C10H6O4 (P21/c): theory against experiment

Volume
- calculated, r2SCAN+rVV10: 9.54 Å³/atom
- measured: 10.03 Å³/atom (120 K, diffraction)